{"compound": "In3As2Sb", "space_group": "I-4m2", "system": "neutral As vacancy, 30-atom cell, from the pure elements", "method": "optB88-vdW", "remark": "doubtful: it includes the strain energy of another functional's geometry", "defect formation enthalpy ΔH_f [eV]": 1.88}
{"compound": "Ti2Zr(10-10) surface", "space_group": "P6/mmm", "system": "8.1 Å film", "method": "DFT (PBE)", "vacuum work function [eV]": 3.53}
{"compound": "3R-WS2", "system": "nanosheet, 1 layer", "method": "DFT-LDA", "ionization potential [eV]": 5.93, "observed": "WS2 (R3m): ionisation energy 5.74 eV (film, 1 layer)"}
{"compound": "ordered W0.25Mo0.75N", "space_group": "P-3m1", "system": "neutral N vacancy (V_N) (next to 3 Mo and 3 W), 32-atom cell, from the pure elements", "method": "WC", "remark": "doubtful: it includes the strain energy of another functional's geometry", "defect formation enthalpy ΔH_f [eV]": 1.91}
{"compound": "monoclinic ZrO2", "space_group": "P21/c", "system": "(001) surface, 5.2 Å film", "method": "DFT (PBEsol)", "conduction band minimum below the vacuum level [eV]": 3.17, "observed": "ZrO2 (phase not stated): electron affinity 2.5 eV"}
{"compound": "Hg2CdTe3(010) surface", "space_group": "Imm2", "system": "13.8 Å film", "method": "DFT (PBEsol)", "ionization potential [eV]": 5.03}
{"compound": "InGaS3", "space_group": "P1", "system": "Sn substituting for In (4-fold site), 1 in 6", "method": "vdW-DF-C09", "remark": "doubtful: it includes the strain energy of another functional's geometry", "substitution energy [eV]": 1.49}
{"compound": "1T-TiSe2", "space_group": "P-3m1", "system": "P substituting for Se, 12.5% P", "method": "PBE+D3(BJ)", "lattice parameter a [Å]": 3.463, "unit-cell edge length c [Å]": 5.753, "mean distance between the dopant and its 3 nearest neighbours [Å]": 2.430, "volume change per atom [%]": -2.876}
{"compound": "Ru5Rh", "space_group": "C2/m", "method": "DFT (PBEsol)", "V/N [Å³/atom]": 13.4}
{"compound": "SrAl2Si2", "space_group": "P-3m1", "system": "(11-20) surface, 12.5 Å film", "method": "r2SCAN meta-GGA", "conduction band minimum below the vacuum level [eV]": 3.37}
{"compound": "stishovite (SiO2)", "space_group": "P42/mnm", "system": "(100) surface, 8.4 Å film", "method": "HSE06@PBE", "calculated bandgap energy [eV]": 6.68, "observed": "bulk SiO2 (P42/mnm): optical gap 8.75 eV (single crystal, 290 K, optical absorption threshold)"}
{"compound": "ordered In0.5Al0.5P", "space_group": "P3m1", "system": "neutral Al vacancy (V_Al) (site 1 of 2), 32-atom cell, from the pure elements", "method": "r2SCAN meta-GGA", "remark": "doubtful", "defect formation enthalpy ΔH_f [eV]": 5.08}
{"compound": "ordered InSbS1.5Te1.5", "space_group": "Cm", "system": "nanosheet, 2 layers", "method": "PBE+D3(BJ)", "remark": "doubtful", "conduction band minimum below the vacuum level [eV]": 4.90}
{"compound": "In4As3Sb", "space_group": "P3m1", "system": "(11-20) surface, 4.4 Å film", "method": "PBE+D3(BJ)", "ionization potential [eV]": 5.11}
{"compound": "Al4CuIr", "space_group": "I422", "system": "Ni substitutional on Cu (Ni_Cu), 1 in 4", "method": "DFT (PBE)", "lattice parameter a [Å]": 6.048, "unit-cell edge length c [Å]": 5.048, "mean distance between the dopant and its 10 nearest neighbours [Å]": 2.528, "volume change per atom [%]": -0.423}
{"compound": "B20 NiSi", "method": "SCAN", "density of states within about 0.4 eV of the Fermi energy [states/eV per atom]": 0.334}
{"compound": "IrRhO4", "space_group": "Cmmm", "method": "WC", "calculated bandgap energy [eV]": 0.00}
{"compound": "NiPdGe", "space_group": "P4/nmm", "method": "r²SCAN+rVV10", "density of states within about 0.4 eV of the Fermi energy [states/eV per atom]": 0.195}
{"compound": "ZrCs2PAs(100) surface", "space_group": "Immm", "system": "5.2 Å film", "method": "DFT (PBE)", "mean NN distance [Å]": 2.888, "film thickness t from the outermost nuclear positions [Å]": 4.371, "minimum interatomic distance [Å]": 2.351}
{"compound": "MoSeTe", "space_group": "R3m", "system": "nanosheet, 3 layers", "method": "PBE+D3(BJ)", "remark": "doubtful", "ionization potential [eV]": 5.45}
{"compound": "Pt3S2Se4", "space_group": "P-3m1", "method": "revPBE", "density of states within about 0.4 eV of the Fermi energy [states/eV per atom]": 0.218}
{"compound": "Bi3SbTe6", "space_group": "Cm", "method": "r²SCAN+D4", "harmonic mean of the directional hole effective masses [mₑ]": 0.050}
{"compound": "HgCuAuI4", "space_group": "P222", "method": "DFT (PBEsol)", "remark": "doubtful: the gap is so narrow that the bands may be inverted", "average electron effective mass [mₑ]": 0.11}
{"compound": "hexagonal close-packed Cd(10-11) surface", "system": "14.3 Å film", "method": "DFT (PBEsol)", "remark": "doubtful: the cells may differ in a second way, such as a distortion that only some of them made, so their differences needn't come from the stated change", "density of states within about 0.2 eV of the Fermi energy [states/eV per atom]": 0.314}